Computed values

When GaInN2 (No. 8) is calculated with DFT-PBE, the ΔE_f is -0.15 eV per atom. We ran DFT-r2SCAN on FePd (No. 221) (remark: not the ground state) and found that its magnetization M is 1.77 Bohr magnetons per atom. When FePd (disordered fcc, Fm-3m) is measured, the saturation moment per atom is 1.5 μB (298 K, atomically disordered). When MgZnSe2 (Cm) (+1.6% biaxial strain in the (100) plane) is calculated with HSE06@PBE, the calculated direct gap E_g,dir is 2.777 eV. We ran DFT-PBE on BrClCs2 (No. 123) and found that its ΔE_f is -1.89 eV per atom. When I2LaN2Sb (No. 25) (pressure: 2 GPa) is calculated with PBE+D3(BJ), the a-axis lattice constant is 3.816 Å, the cell length b is 4.129 Å, the cell parameter along the c axis is 9.582 Å, the density ρ is 5.968 g cm⁻³, the mean nearest-neighbour (NN) spacing is 2.492 Å and the min. Sb–1NN distance is 2.124 Å. When O4PdRb3V (No. 63) is calculated with PBE+U, the magnetization M is 0.00 Bohr magnetons per atom. When HgSe2Zn (No. 156) is calculated with DFT (LDA) (remark: doubtful: it includes the strain energy of another functional's geometry), the ΔE_f is -0.33 eV per atom. When Li2Se (No. 225) is calculated with DFT-HSE06, the calculated bandgap energy is 3.80 eV. We ran DFT-PBEsol on Bi2CaMg2 (No. 164) (+3% strain along [0001], no Poisson relaxation) (remark: without LO-TO splitting) and found that its highest optical phonon frequency at Γ is 226 cm⁻¹. We ran MACE-MPA-0 (machine-learned potential) on CoNi4Si10 (No. 87) ((001) plane strained biaxially by -1%) and found that its E_strained − E_unstrained is 1.573 meV per atom and its average in-plane stress (tensile positive) is -1.901 GPa. When MoP2 (P63/mmc) is calculated with DFT-r2SCAN, the density of states within about 0.4 eV of the Fermi energy is 0.716 states/eV per atom. When La2O6ScTi (No. 148) is calculated with DFT-PBEsol, the largest atomic spin magnetic moment is 0.839 μB. When B2 CoAl (Pm-3m) (at 12 GPa) is calculated with DFT-PBEsol, the a-axis lattice constant is 2.771 Å, the density ρ is 6.703 g cm⁻³, the mean nearest-neighbour (NN) spacing is 2.400 Å, the min. Al–1NN distance is 2.400 Å, the distance from aluminum to the furthest atom in its first coordination sphere is 2.400 Å and the volume change is -5.354 %. Measurements on CoAl (β, Pm-3m) at ambient pressure find a = 2.854 Å. Measurements on CoAl (B2, Pm-3m) at ambient pressure find a density of 6.14 g/cm³ (from lattice parameters). We ran DFT-PBEsol on MgO (F-43m) (remark: doubtful: it includes the strain energy of another functional's geometry) and found that its energy relative to the rock-salt phase is 151.0 meV per atom. When In5N6Y (No. 164) is calculated with PET-OMat-S+D3(BJ) (machine-learned potential), the ΔE_f is -0.23 eV per atom. When W3MoSe4Te4 (P3m1) is calculated with rev-vdW-DF2, the ΔE_f is -0.31 eV per atom. When BaO6SrZr2 (No. 38) (ε_[010] = -0.75%, uniaxial) is calculated with DFT (LDA), the calculated direct gap E_g,dir is 3.360 eV. When MoO6W (No. 139) ((100) plane strained biaxially by +1.5%) is calculated with PBEsol+U, the calculated direct gap E_g,dir is 0.361 eV. We ran DFT-PBE on Fe2In2Pb3Rh2 (No. 69) and found that its a-axis lattice constant is 5.632 Å, its cell length b is 9.564 Å and its cell parameter along the c axis is 27.52 Å. When cubic perovskite AlO3Y (pressure: 5 GPa) is calculated with HSE06@PBE, the calculated bandgap energy is 4.75 eV. When β-Ga2O3 (C2/m) is calculated with DFT-PBEsol, the density ρ is 5.884 g cm⁻³, the mean nearest-neighbour (NN) spacing is 1.868 Å, the a-axis lattice constant is 12.28 Å, the cell length b is 3.050 Å, the cell parameter along the c axis is 5.814 Å and the ∠(a, c) of the conventional cell is 103.7 deg. When it is measured, the density is 5.88 g/cm³ (β, X-ray density) and a = 12.214, b = 3.037, c = 5.798 Å (beta (monoclinic), on the paper's own axes). When Al4MgO8Zn (No. 216) is calculated with DFT-PBE, the density ρ is 3.963 g cm⁻³, the mean nearest-neighbour (NN) spacing is 1.939 Å, the a-axis lattice constant is 8.172 Å and the average Al-site bond length (6 nearest neighbors) is 1.935 Å. We ran SevenNet-0 (machine-learned potential) on CoGe3Nb3Pd2 (No. 38) and found that its lowest Γ-point phonon frequency excluding acoustic modes (imaginary reported as negative) is 58.17 cm⁻¹. When MoN2Zr (No. 164) is calculated with PET-OMat-S (machine-learned potential), the ΔE_f is -0.87 eV per atom. When Nb2WMoSe8 (Pmm2) (-2.25% uniaxial strain along [001], other dimensions held) is calculated with r2SCAN+D3(BJ), the E_strained − E_unstrained is 6.248 meV per atom and the uniaxial stress (+ tensile, − compressive) is -4.086 GPa. When GaP2Sb (No. 115) (at the lattice parameters of GaAlP2) is calculated with PBEsol+D3(BJ), the density of states within about 0.2 eV of the Fermi energy is 0.586 states/eV per atom. When AsFIn2 (No. 129) is calculated with PBE+D3 (remark: doubtful: it includes the strain energy of another functional's geometry), the ΔE_f is -0.83 eV per atom. We ran DFT-PBEsol on AsGaIn3N3 (No. 156) ((11-20) plane strained biaxially by +1%) and found that its lowest Γ-point phonon frequency excluding acoustic modes (imaginary reported as negative) is 24.75 cm⁻¹. We ran DFT-PBEsol on InBN2 (P3m1) (remark: doubtful) and found that its mean electronic dielectric constant ε_∞ is 8.082. When LuO8V2Y (No. 119) ((001) plane strained biaxially by +3%) is calculated with DFT-PBE, the E_strained − E_unstrained is 14.84 meV per atom and the average in-plane stress (tensile positive) is 5.774 GPa. We ran DFT-r2SCAN on Be2C (Fm-3m) (-2.25% uniaxial strain along [111]) and found that its a-axis lattice constant is 4.297 Å, its density ρ is 2.516 g cm⁻³, its mean nearest-neighbour (NN) spacing is 1.826 Å, its min. Be–1NN distance is 1.826 Å, its distance from beryllium to the furthest atom in its first coordination sphere is 1.872 Å and its average lateral strain is 0.268 %. In the lab, unstrained Be2C (CaF2 type, Fm-3m) shows a = 4.35 Å. In the lab, unstrained Be2C (Fm-3m) shows a density of 2.4 g/cm³. When S3Te5W4 (No. 6) is calculated with vdW-DF-cx, the calculated bandgap energy is 0.00 eV.